First-principles data

Within PET-OMAD, anharmonic (SCPH), static frequency at 300 K, on a structure that the potential relaxed and DFT didn't, SrAs2 (space group P2_1/c) (temperature: 300) is found to have a static SCPH frequency of the lowest zone-center optical mode at 300 K using an MLIP of -21 1/cm. Within DFT-r2SCAN, Ba5C24F8 (space group P-3) is found to have a hyperbolic bandwidth of 0.42 eV, a chroma C* of 7, a CIE 1976 lightness (L*) of 38, an a* (redness/greenness) of 2, a yellowness (b*) of -7 and a lowest of the three principal plasma energies of 0.00 eV. Within B3LYP, Li5Al3B2Te10 (space group I-4) is found to have a low-frequency dielectric constant of 8. B2 NiGa (space group Pm-3m) was studied in DFT-r2SCAN, where its density ρ equals 8.95 g/cm3, its ΔE vs. competing phases equals 41 meV/atom, its cohesive energy equals 4.11 eV per atom and its density of states at the Fermi level equals 0.40 per eV per atom. Within DFT-r2SCAN, Sr4La4Al7ReO24 (space group P-43m) is found to have an E_form of -3.3 eV per atom. Within DFT-r2SCAN, Al15BN16 (space group P3m1) is found to have a density ρ of 3.28 g/cm3 and a cohesive energy of 5.82 eV per atom. Sr3LaFe2Mo2O12 (space group P-4) was studied in DFT-r2SCAN, where its average volume per atom equals 12 Å^3/atom. Within DFT-r2SCAN, YbOs3PtSb12 (space group R-3) is found to have an E_form of -0.3 eV per atom. NaTi2BrCl8 (space group P2_1) was studied in r²SCAN+U+rVV10, where its E_form equals -1.7 eV per atom. Within r²SCAN+rVV10, the (001) surface of GaSbTe (space group Pnma) is found to have an E_vac − E_VBM of 5.2 eV. As measured, AgNbO3 (Pbcm) has a band gap of 2.8 eV (polycrystal, UV-vis absorption). As measured, AgNbO3 (phase not stated) has a density of 6.8 g/cm³ (theoretical (X-ray) density). AgNbO3 (space group Pbcm) was studied in DFT-HSE06, where its computed minimum direct energy gap equals 3.41 eV, its computed E_g (with SOC) equals 3.32 eV, its density ρ equals 6.74 g/cm3 and its ΔE vs. competing phases equals 42 meV/atom. Cs2LiVO4 (space group I-4) was studied in DFT-r2SCAN, where its E_form equals -2.4 eV per atom. As measured, GaN (P63mc) has a band gap of 3.39 eV (bulk). Within G₀W₀@r²SCAN, hexagonal GaN is found to have a minimum direct gap from r²SCAN-based G₀W₀ of 3.50 eV and a G₀W₀/r²SCAN gap difference E_g(direct) − E_g(fundamental) of 0.00 eV. CdGa2GeAs4 (space group I-42m) was studied in r²SCAN+rVV10, where its average volume per atom equals 24 Å^3/atom. Within r²SCAN, for the best-conducting or the mean polarisation, rutile OsO2 is found to have an energy of the lowest-lying plasmon mode for the most conducting or the mean polarization of 2.60 eV. Within DFT-r2SCAN, Zr2Si3(112) surface (space group Pmmn) is found to have an E_surf of 1.6 J m⁻². Within DFT-HSE06, kyanite-type Al2GeO5 is found to have an E_form of -2.6 eV per atom. Rh2Ir (space group R-3m) was studied in DFT-PBEsol, where its E_form equals 0.0 eV per atom. TlCu2SbSe4 (space group P3_121) (temperature: 300) was studied in Boltzmann equation in PET-MAD, on a structure that the potential relaxed and DFT didn't, where its phonon ⟨Γ/ω⟩ at 300 K (MLIP, BTE) equals 8.19 %. Ta3Re2B2 (space group Cmmm) was studied in a learned potential, harmonic, on a structure that the potential relaxed and DFT didn't, where its lowest Γ-point optical phonon frequency from a machine-learned potential (negative if imaginary) equals 112 1/cm, its highest Γ-point phonon frequency without LO-TO splitting (machine-learning potential) equals 643 1/cm, its phonon ω_min over cell-doubling q (ML potential, < 0 if imaginary) equals 61 1/cm, its imaginary soft-mode frequency from an ML potential (most negative value, 0 if none) equals 0 1/cm, its upper limit of the phonon spectrum predicted by an ML potential equals 687 1/cm and its first moment of the normalised phonon DOS from a machine-learned potential equals 286 1/cm. KNa2Ba4Os2H15 (space group P-3m1) (temperature: 300) was studied in Boltzmann equation in PET-MAD, on a structure that the potential relaxed and DFT didn't, where its coherence fraction κ_C/κ_L at 300 K (MLIP, BTE) equals 7.20 %, its Γ_4ph/Γ_total of heat-carrying modes (300 K, BTE, ML potential) equals 7.5 %, its phonon MFP at 50% of cumulative κ_L at 300 K from the Boltzmann transport equation with an MLIP equals 21.8 nm, its a-axis lattice thermal conductivity at 300 K (BTE, machine-learned potential) equals 3.28 W/(m·K), its bb component of the lattice thermal conductivity tensor at 300 K (BTE with MLIP force constants) equals 3.28 W/(m·K) and its phonon thermal conductivity along the c axis at 300 K from the BTE with an ML potential equals 1.80 W/(m·K). In experiments on La2Ti2O7 (P21), the optical gap is 4.05 eV (from a Tauc plot, at an unstated temperature, by diffuse reflectance, on a powder) and the density is 5.6 g/cm³. In experiments on La2Ti2O7 (monoclinic perovskite, P21), the band gap is 3.8 eV. La2Ti2O7 pyrochlore was studied in DFT-HSE06, where its computed minimum direct energy gap equals 4.47 eV, its computed E_g (with SOC) equals 4.45 eV, its density ρ equals 5.75 g/cm3 and its ΔE vs. competing phases equals 60 meV/atom. Sr4Al6WO16 (space group I-4) (temperature: 600) was studied in Boltzmann equation in PET-MAD, on a structure that the potential relaxed and DFT didn't, where its phonon ⟨Γ/ω⟩ at 600 K (MLIP, BTE) equals 16.30 %. Experimentally, SrTiO3 (Pm-3m) has a band gap of 3.2 eV (298 K). Within DFT-r2SCAN, cubic SrTiO3 (space group Pm-3m) is found to have a computed VBM–CBM gap of 2.2 eV.